DFT results

When Nb3Sb (Pm-3n) is calculated with GGA-PBE, the volume is 19 Å^3/atom. In the lab, it shows a volume of 18.24 Å³/atom (diffraction).